DFT results

Ga2SnTe (I-42d) / r2SCAN+rVV10 / E(VB) − E(VB−1): 0.00 eV
Au2CaLa (Amm2, no. 38) / r2SCAN / average Ca Bader charge: 1.40 e / average La Bader charge: 1.49 e / average Au Bader charge: -1.45 e
La6O12Sb (R-3, no. 148) / r2SCAN / ρ × λ (worst axis): 127 ×10⁻¹⁶ Ω m² / current spin polarization: -99 %
Nb2O7Sn2 (C2/m, no. 12) / r2SCAN / linear pressure coefficient of Eg: -151 meV/GPa / calculated hydrostatic deformation potential of the gap (dE_g/dlnV): 8.64 eV / calculated hydrostatic deformation potential of the lowest direct gap (dE/d ln V): 8.02 eV / bulk modulus: 57.1 GPa
La2Ru2Cu (Immm) / r2SCAN / unscreened plasma energy of the conduction electrons: 3.75 eV / minimum principal-axis bare plasma energy ħω_p,min: 3.09 eV / lowest plasmon energy ħω_pl: 11.17 eV / solar energy absorption of an opaque layer: 43 % / fraction of daylight transmitted by a 10-nm-thick film: 18 % / bandwidth of hyperbolic dispersion: 0.00 eV
La3Pd7Si4 (C2/m, no. 12) / r2SCAN / avg. Bader vol. (La): 20.0 Å3 / avg. Bader vol. (Pd): 19.4 Å3 / avg. Bader vol. (Si): 15.9 Å3
FeO6Sr2Ta (P2_1/c, no. 14) / HSE06 / calculated E_gap: 3.64 eV [experiment: FeO6Sr2Ta (alloy, Pnma): band gap = 2.08 eV (nanostructure, diffuse reflectance)]
CrGa2InS6 (C2/c, no. 15) / HSE06 / calculated E_gap: 2.06 eV
MgB2O4 (C2/c) / r2SCAN+SOC / spin splitting of the valence band: 0.00 meV / k-linear spin-splitting coefficient of the valence band: 0.00 eV Å / spin-splitting energy ΔE (CB): 0.00 meV / linear spin-splitting coefficient of the conduction band: 0.00 eV Å
As3Bi (R-3m, no. 166) / r2SCAN+rVV10 / absorptive part of the interband relative permittivity at 0.5 eV: 48 / absorptive part of the interband relative permittivity at 0.75 eV: 35 / absorptive part of the interband relative permittivity at 1 eV: 26 / absorptive part of the interband relative permittivity at 1.25 eV: 27 / absorptive part of the interband relative permittivity at 1.5 eV: 27 / absorptive part of the interband relative permittivity at 2 eV: 21
Cu3S2Te2Ti (Cmm2, no. 35) / r2SCAN / absorptive part of the interband relative permittivity at 0.5 eV: 7.6 / absorptive part of the interband relative permittivity at 0.75 eV: 3.8 / absorptive part of the interband relative permittivity at 1 eV: 3.0 / absorptive part of the interband relative permittivity at 1.25 eV: 2.2 / absorptive part of the interband relative permittivity at 1.5 eV: 2.8 / absorptive part of the interband relative permittivity at 2 eV: 0.95
Sc2Zn5Zr (I4/mmm, no. 139) / r2SCAN / on-site magnetic moment m_Sc: 0.16 μ_B
Ca3Mg2Zn (P4/mmm, no. 123) / r2SCAN / absorptive part of the interband relative permittivity at 3 eV: 5.2 / absorptive part of the interband relative permittivity at 5 eV: 2.4
Ca2In5Sn5 (P-1) / r2SCAN / absorptive part of the interband relative permittivity at 3 eV: 9.8 / absorptive part of the interband relative permittivity at 5 eV: 3.7
C2MoNd2 (P4_2/mnm, no. 136) / r2SCAN / CIELAB lightness: 72 / a* coordinate in CIELAB color space: 2 / colour coordinate b*: 2 / CIE 1976 a,b chroma: 3
CaZn2Ti2O7 (Imm2) / r2SCAN / mean atomic volume: 11.8 Å^3/atom